Pd₄Au (Immm), (010) in-plane biaxial strain of +0.5%
functional: HSE06 hybrid DFT
volume: 15.5 Å³ per atom

ordered LiSe₀.₇₅S₀.₂₅ (P3m1)
functional: DFT (PBEsol)
volume: 18.0 Å³ per atom

RbTlSiSe₃ (P1)
functional: MACE-MPA-0 (machine-learned potential)
volume: 34.2 Å³ per atom

TaPt₂Al (P4/mmm)
functional: DFT (PBEsol)
volume: 15.1 Å³ per atom

Ca₂PdIn (P4/mmm)
functional: PET-OMat-S (machine-learned potential)
remark: doubtful: it relaxed to a cell whose proportions differ from the given one's by over 8%
volume: 25.3 Å³ per atom

NbZrCN (R3m)
functional: MACE-MPA-0 (machine-learned potential)
volume: 11.8 Å³ per atom

ScZrSi₂As₂ (P4mm)
functional: HISS
volume: 18.0 Å³ per atom

zincblende GaSb
functional: PET-OMAD-S (machine-learned potential)
volume: 28.5 Å³ per atom

PtAu (Pmmn)
functional: EAM (force field)
volume: 17.1 Å³ per atom

Rb₂SrCd₂S₄ (C2/m), (001) in-plane biaxial strain of +1%
functional: PET-OMAD-S (machine-learned potential)
volume: 28.3 Å³ per atom

ordered Ag₂AuTa₀.₅Nb₀.₅Se₃.₅S₀.₅ (Pm)
functional: r2SCAN meta-GGA
volume: 29.0 Å³ per atom

GeO₂ (Ibam), at 6 GPa
functional: PET-MAD-S 1.6+D3(BJ) (machine-learned potential)
volume: 11.7 Å³ per atom
observed: GeO2 (P42/mnm) at ambient pressure: volume = 9.26 Å³/atom (diffraction)

MgCu2GeTe4 (I-42m), at 4 GPa
functional: PET-OMat-S (machine-learned potential)
volume: 27.1 Å³ per atom

LaCoNiAs₂ (I4̄m2), [001] axis strained uniaxially by -3%
functional: rMS-RPBEl
remark: doubtful: it relaxed to a cell whose proportions differ from the given one's by over 8%
volume: 17.2 Å³ per atom

W₂GaC (P6₃/mmc), at 4.5 GPa
functional: HSE12
volume: 12.9 Å³ per atom

ordered Cd₀.₂₅Zn₀.₇₅Se₀.₅Te₀.₅ (R3m)
functional: PET-OMat-S (machine-learned potential)
volume: 28.2 Å³ per atom